{"formula": "ReB2-type ruthenium diboride", "xc": "r2SCAN meta-GGA", "calculated band gap E_g [eV]": 0.00, "measured": "RuB2 (orthorhombic layered, puckered boron honeycomb, Pmmn): band gap = 0 eV (metallic, no gap)"}
{"formula": "ordered Si0.5Ge0.5", "sg": "P63/mmc", "xc": "DFT (PBE)", "density of states N(E) averaged over approximately E_F ± 0.2 eV [states/eV per atom]": 0.371, "E − E(I-4m2) [meV atom⁻¹]": 29.75}
{"formula": "MoNb5CN5", "sg": "P3m1", "case": "at p = 8 GPa", "xc": "r2SCAN meta-GGA", "unit-cell parameter a [angstrom]": 3.093, "lattice parameter c [angstrom]": 15.18, "mass density [g/cm^3]": 8.482, "mean nearest-neighbor separation [angstrom]": 2.174, "Mo-site bond length averaged over the 6 nearest neighbours [angstrom]": 2.176}
{"formula": "SnSi5", "sg": "C2/m", "xc": "PET-OMat-S (machine-learned potential)", "Voigt–Reuss–Hill shear modulus [GPa]": 48.67, "Young's modulus (Voigt–Reuss–Hill average) [GPa]": 120.1, "Poisson's ratio ν_H in the Hill approximation": 0.234, "empirically estimated Vickers hardness [GPa]": 7.349, "isotropic aggregate V_P [km s⁻¹]": 6.647, "shear sound speed (polycrystalline) [km s⁻¹]": 3.917}
{"formula": "Ca4AsI5", "sg": "I4/mmm", "xc": "PBE+D3(BJ)", "mass density [g/cm^3]": 3.699, "mean nearest-neighbor separation [angstrom]": 2.997, "unit-cell parameter a [angstrom]": 6.132, "lattice parameter c [angstrom]": 20.77, "average first-shell bond length around the Ca site [angstrom]": 3.059}
{"formula": "MgPt3N3F3", "sg": "Pm", "xc": "DFT (PBE)", "minimum first-shell coordination distance d_min of Pt [angstrom]": 1.811, "maximum first-shell Pt–neighbour separation r_max [angstrom]": 2.117}
{"formula": "SnCdSeTe", "case": "2D form, at the lattice parameters of SnGeSeTe", "xc": "DFT (PBEsol)", "remark": "doubtful", "WF [eV]": 3.91}
{"formula": "MnCoNi2", "sg": "Pmmm", "case": "uniaxial strain ∥ [001]: +1%, transverse dimensions constant", "xc": "AM05", "magnetic moment [Bohr magnetons per atom]": 0.00}
{"formula": "AuCuIn4", "sg": "I422", "xc": "DFT (PBEsol)", "mass density [g/cm^3]": 9.752, "mean nearest-neighbor separation [angstrom]": 2.810, "unit-cell parameter a [angstrom]": 6.800, "lattice parameter c [angstrom]": 5.302, "Au-site bond length averaged over the 10 nearest neighbours [angstrom]": 2.842}
{"formula": "Sc2Al2BN5", "sg": "R3m", "xc": "DFT (PBE)", "unit-cell parameter a [angstrom]": 3.161, "lattice parameter c [angstrom]": 39.30, "mass density [g/cm^3]": 3.293, "mean nearest-neighbor separation [angstrom]": 1.844}
{"formula": "anti-CdCl2-type cesium monoxide", "sg": "R-3m", "case": "-0.75% isotropic strain within the (0001) plane", "xc": "DFT (PBEsol)", "strain along the (0001) plane normal [%]": 0.543}
{"formula": "Li8GeO6", "sg": "P63cm", "xc": "rigid-ion Morse (force field)", "Voigt–Reuss–Hill shear modulus [GPa]": 40.64, "Young's modulus (Voigt–Reuss–Hill average) [GPa]": 108.1, "second-order elastic constant C11 [GPa]": 151.2, "second-order elastic constant C12 [GPa]": 79.77, "second-order elastic constant C13 [GPa]": 78.06, "second-order elastic constant C33 [GPa]": 178.7}